First-principles data

Pd2Pb (P63/mmc), +2% biaxial strain in the (0001) plane by SevenNet-l3i5 (machine-learned potential) → cell volume per atom 19.1 Å^3/atom
Ba2 O6 Sc1 Sr1 (Fm-3m, #225), P = 2 GPa by DFT (PBEsol) → cell volume per atom 16.1 Å^3/atom
Hg1 Pt2 Sc1 (P4/mmm, #123) by PET-OMAD-S (machine-learned potential) → cell volume per atom 16.8 Å^3/atom
Ag2 O4 Si1 Zn1 (Pc, #7), (010) biaxial strain, ε = +1.5% by PET-OMAD-S (machine-learned potential) → cell volume per atom 12.9 Å^3/atom [measured: unstrained Ag2 O4 Si1 Zn1 (Pc): volume = 12.98 Å³/atom (diffraction)]